Computed values

formula & space group & system & theory & remark & result & expt. \\
\hline
orthorhombic SiS₂ & - & - & rev-vdW-DF2 & - & lattice constant a 5.494 Å; lattice constant b 9.508 Å; lattice constant c 5.570 Å & a = 5.564 Å (structure determination, on the paper's own axes) \\
PbCl2-type BaI₂ & - & - & HSE06 hybrid DFT & - & calculated band gap 4.42 eV & - \\
titanite-type CaSi₂O₅ & - & - & optB86b-vdW, Reuss's bound, as under hydrostatic pressure & - & bulk modulus 163 GPa & bulk modulus = 178.2 GPa (titanite structure, A2/a, isothermal, high-pressure phase, K' fixed at 4, high-pressure X-ray diffraction) \\
forsterite (Mg₂SiO₄) & - & on the r2SCAN structure & G₀W₀@r2SCAN & - & calculated band gap 8.36 eV & band gap = 8.7 eV (forsterite, 300 K, normal-incidence specular reflectance) \\
orthorhombic CoGa₂O₄ & Imma, #74 & - & B3LYP & - & calculated least direct gap 2.73 eV & - \\
calcite-type GaBO₃ & - & - & HSEsol & - & volume 8.4 Å³/atom & volume = 8.53 Å³/atom (100 K, diffraction) \\
bcc Li & - & - & r2SCAN+D4 & - & lattice constant a 3.472 Å & a = 3.51 Å (298 K) \\
orthorhombic CsDyCdSe₃ & Cmcm, #63 & on the r2SCAN+rVV10 structure & r2SCAN0 & 4f levels left out & calculated band gap 4.05 eV & band gap = 2.57 eV (single crystal, (010) face) \\
tetragonal BiCuOSe & P4/nmm, #129 & - & B3LYP & - & formation energy -0.66 eV/atom & - \\
orthorhombic CeTe₃ & Cmcm, #63 & - & r2SCAN+D3 & - & formation energy -1.18 eV/atom & - \\
PbCuAsS3 & Pmn21 & - & vdW-DF2 & - & volume 26.3 Å³/atom & volume = 22.44 Å³/atom (diffraction) \\
corundum-type V2O3 & R-3c & - & r2SCAN+rVV10 & - & volume 9.8 Å³/atom & volume = 9.86 Å³/atom (diffraction) \\